Simulation summary

PET-OMAD-S (machine-learned potential) run on BaAgBi (P63/mmc) (remark: without LO-TO splitting) finished: maximum zone-center phonon frequency (no LO-TO splitting) = 129 cm⁻¹
GGA-PBEsol run on marcasite-type RuAs2 (Pnnm) (remark: without LO-TO splitting) finished: maximum zone-center phonon frequency (no LO-TO splitting) = 306 cm⁻¹
PET-OMAD-S (machine-learned potential) run on WRe (Pm-3m) (remark: without LO-TO splitting) finished: maximum zone-center phonon frequency (no LO-TO splitting) = 93 cm⁻¹
GGA-PBEsol run on antifluorite Li2S (Fm-3m), pressure: 3 GPa (remark: without LO-TO splitting) finished: maximum zone-center phonon frequency (no LO-TO splitting) = 417 cm⁻¹; vs measured: Li2S (Fm-3m) at ambient pressure: highest zone-centre phonon 373 cm⁻¹ (powder, Raman spectroscopy)
PET-OMAD-S (machine-learned potential) run on BeCdZnTe3 (P3m1) (remark: without LO-TO splitting) finished: maximum zone-center phonon frequency (no LO-TO splitting) = 467 cm⁻¹
GGA-PBEsol run on cubic perovskite CsCdBr3 (remark: without LO-TO splitting) finished: maximum zone-center phonon frequency (no LO-TO splitting) = 156 cm⁻¹
PET-OMAD-S (machine-learned potential) run on rock salt SrS (Fm-3m), pressure: 2 GPa (remark: without LO-TO splitting) finished: maximum zone-center phonon frequency (no LO-TO splitting) = 197 cm⁻¹; vs measured: SrS (Fm-3m) at ambient pressure: zone-centre TO phonon 185 cm⁻¹
r²SCAN run on Ta2VN3 (P-6) (remark: without LO-TO splitting) finished: maximum zone-center phonon frequency (no LO-TO splitting) = 693 cm⁻¹
PET-OMat-S (machine-learned potential) run on beta1-NiZn (P4/mmm) (remark: without LO-TO splitting) finished: maximum zone-center phonon frequency (no LO-TO splitting) = 251 cm⁻¹
r²SCAN run on YAs (Fm-3m), lattice fixed to that of YSb (remark: without LO-TO splitting) finished: maximum zone-center phonon frequency (no LO-TO splitting) = 101 cm⁻¹
r²SCAN run on β-AgI, pressure: 4 GPa (remark: without LO-TO splitting) finished: maximum zone-center phonon frequency (no LO-TO splitting) = 146 cm⁻¹; vs measured: AgI (P63mc): highest zone-centre phonon 112 cm⁻¹ (nanostructure, Raman scattering)
GGA-PBEsol run on TaW7 (Im-3m) (remark: without LO-TO splitting) finished: maximum zone-center phonon frequency (no LO-TO splitting) = 226 cm⁻¹